Calculated properties

Q: What does r2SCAN+rVV10 give for the (11-20) surface plane of NaYAsBr (R3m) (8.2-Å-thick slab)?
A: The E_vac − E_VBM is 4.4 eV.

As measured, MoS2 (2H monolayer, P63/mmc) has an ionisation energy of 6.02 eV (monolayer, UPS).
Q: What does DFT (LDA) give for a sheet of 3R-MoS2 (R3m) (2 layers) (remark: doubtful)?
A: The E_vac − E_VBM is 5.4 eV.

Task: estimate the DFT-PBEsol result for the (100) surface of tetragonal WO3 (P4/ncc) (7.9 Å film).
Answer: E_vac − E_VBM 8.6 eV

Q: What does BLYP give for the (001) surface plane of rock salt MgS (Fm-3m) (12.9-Å-thick slab)?
A: The E_vac − E_VBM is 5.1 eV.

Q: What does DFT-HSE06 give for the (11-20) surface plane of MgHgZnTe3 (P3m1) (11.2-Å-thick slab)?
A: The E_vac − E_VBM is 5.7 eV.

Q: What does r2SCAN+D3(BJ) give for the (110) surface of zinc-blende CuCl (F-43m) (5.6 Å film)?
A: The E_vac − E_VBM is 5.5 eV.

Q: What does DFT-r2SCAN give for selenium-site arsenic in a sheet of GaSe (substitution level 1/18)?
A: The E_vac − E_VBM is 5.8 eV.

Task: estimate the DFT-r2SCAN result for the (010) surface of AlH3 (Pnnm) (7.4 Å film).
Answer: E_vac − E_VBM 7.3 eV